Formula; Symmetry; System; Functional; Remark; net magnetic moment μ [μ_B/atom]; experiment
CoFe3Cu; P2/m; -; AM05; -; 1.72; -
NdInOSe2; P4/nmm; -; BEEF-vdW; -; 0.60; -
CoCu2Pd2; P3m1; at 16 GPa; mBEEF; -; 0.46; -
perovskite YRuO3; -; +1.6% (010) biaxial strain; PBEsol; -; 0.17; -
TiFeO3; Amm2; -; PBEsol+SOC; -; 0.80; -
Mo2InGaO6; Pm; -; LDA; -; 0.18; -
Ni6AgSb; P-6m2; on the lattice of Ni6InSb; r2SCAN; -; 0.31; -
Mn3Ga; Fm-3m; -; HSE06; not the ground state; 3.16; Mn3Ga (cubic D0_3, Fm-3m): saturation moment per atom = 0.133 μB (film, 300 K, on V-buffered MgO, possible atomic disorder)
TiRhCoNi; Pmmm; -; r2SCAN; -; 0.41; -
ThCr2Si2-type LaCo2P2; I4/mmm; -; WC; -; 0.21; saturation moment per atom = 0.156 μB (tetragonal, magnetic measurement)
VRu2Si; Fm-3m; -; r2SCAN; not the ground state; 0.25; -
Mn2InGe; I4mm; -; PBEsol; -; 0.12; -
DyCoSi; P4/nmm; -; HSE06; -; 1.76; -
Ti2Fe3S4; Cm; -; optB86b-vdW+SOC; -; 0.80; -
FrOsF6; R-3m; +2% biaxial strain in the (10-10) plane; PBEsol; -; 0.38; -
Co5Pd; P-3m1; -; r2SCAN; -; 1.61; -
GdAlO3; R-3c; -; r2SCAN; -; 1.40; -
Mn5Ge; P-3m1; -; HSE06; -; 3.45; -
Cu2Sb-type MnAlGe; -; +2% strain along the [001] axis, no transverse cell relaxation; WC; -; 0.71; unstrained MnAlGe (Cu2Sb type, P4/nmm): saturation moment per atom = 0.567 μB
Mn2AlSi2; P-3m1; -; HSE06; not the ground state; 1.08; -
D019 Fe3Sn; -; -1% uniaxial deformation along [1-100]; PBEsol; -; 1.63; unstrained Fe3Sn (P63/mmc): saturation moment per atom = 1.7 μB (single crystal, 2 K, SQUID magnetometry)
Ta3CrMo2Co3Pt3; P-1; -; PBEsol; -; 0.06; -
SrMn2Sb2; P-3m1; -; LDA; not the ground state; 0.95; -
Co3Ag2Ru3; P3m1; -; LDA; not the ground state; 0.43; -